DFT results

Fe3MnZr2 (P6_3/mmc) | r²SCAN | atomic volume 15.3 A^3/atom
Cu3O4Si (I-42m) | r2SCAN+U | atomic volume 11.1 A^3/atom
Ag16AuGe7Hg8S32 (P1) | r²SCAN | atomic volume 23.1 A^3/atom
Cu2InBSe4 (I-4) | r2SCANh | atomic volume 20.5 A^3/atom
Ga8AsP7Se32 (I222) | optB86b-vdW | atomic volume 27.7 A^3/atom
FeS6Ta2 (P-31m) | r²SCAN | atomic volume 20.8 A^3/atom
Cd2O4Si (Pnma) | r²SCAN | atomic volume 13.1 A^3/atom
As4Ni6P2Sr3 (Immm) | r²SCAN | atomic volume 17.4 A^3/atom
AlPt3U2 (C2/m) | r²SCAN | atomic volume 19.8 A^3/atom
AsLaNNi2 (Cmcm) | r²SCAN | atomic volume 14.6 A^3/atom
Ga3AlN4 (Pmn21) | HSE | atomic volume 11.1 A^3/atom
CNNaO (R3m) | r2SCAN+rVV10 | atomic volume 13.6 A^3/atom; vs measured: volume 13.93 Å³/atom (diffraction)
CaMgSi (Pnma) | r²SCAN | atomic volume 22.7 A^3/atom; vs measured: volume 22.68 Å³/atom (100 K, diffraction)
BaGeO9Si3 (P-6c2) | r²SCAN | atomic volume 12.9 A^3/atom
Zn(NH3)CO3 (Pna21) | r2SCAN+rVV10 | atomic volume 10.1 A^3/atom
Fe(SCN)2 (C2/m) | r2SCAN+rVV10 | atomic volume 16.4 A^3/atom; vs measured: volume 16.92 Å³/atom (10 K, diffraction)
Bi4Cu4O32SW7 (P1) | r²SCAN | atomic volume 13.2 A^3/atom
2H-AlCuO2 (P6_3/mmc) | r2SCAN+rVV10 | atomic volume 9.8 A^3/atom; vs measured: volume 9.99 Å³/atom (diffraction)
PRu2 (Pnma) | r²SCAN | atomic volume 13.1 A^3/atom; vs measured: volume 13.09 Å³/atom (diffraction)
Ca8In15AsO32 (R-3m), no spin | r2SCANh | atomic volume 14.1 A^3/atom
CuMgO4V (Cmcm) | HSE | atomic volume 11.1 A^3/atom
N8Si5Sr2 (Pmn2_1) | r²SCAN | atomic volume 12.1 A^3/atom
AgHg2 (I4/mcm) | GGA-PBEsol | atomic volume 21.2 A^3/atom
AlCa3Sb3 (Pnma) | r2SCAN+rVV10 | atomic volume 29.3 A^3/atom